Computed values

Q: What does DFT-HSE06 give for Bi1 Cl3 S4 W2 (space group P312)?
A: The computed smallest direct gap is 2.09 eV.

Task: estimate the DFT-HSE06 result for Cd1 O6 Sb2 (space group P321).
Answer: computed smallest direct gap 2.95 eV and computed fundamental gap including spin–orbit effects 2.87 eV
In experiments on Cd1 O6 Sb2 (P-31m), the optical gap is 3.48 eV (at an unstated temperature, from a diffuse-reflectance Tauc plot, on a powder).

Task: estimate the DFT-HSE06 result for Ag1 Ba1 Na1 O4 Si1 (space group P-42c).
Answer: computed smallest direct gap 3.14 eV and computed fundamental gap including spin–orbit effects 3.13 eV

Q: What does DFT-r2SCAN give for alpha-SnO (space group P4/nmm)?
A: The computed smallest direct gap is 2.36 eV.
Experimentally, it has a smallest direct gap of 2.27 eV.

Task: estimate the DFT-HSE06 result for KNaSrTeI2 (space group Ibam).
Answer: computed smallest direct gap 3.53 eV

Q: What does DFT-HSE06 give for Ba2FeTaO6 (space group Fm-3m)?
A: The computed smallest direct gap is 3.48 eV, the density ρ is 7.61 g/cm^3 and the energy above the lowest-energy combination of other phases is -26 meV atom⁻¹.

Task: estimate the DFT-HSE06 result for Ga2 Na2 O12 Si3 Th1 (space group I41/acd).
Answer: computed smallest direct gap 5.88 eV

Task: estimate the r2SCAN+rVV10 result for Na1 Sb1 Te2 (space group R-3m).
Answer: computed smallest direct gap 1.23 eV
Experiment gives Na1 Sb1 Te2 (alloy, Fm-3m) a band gap of 0.47 eV.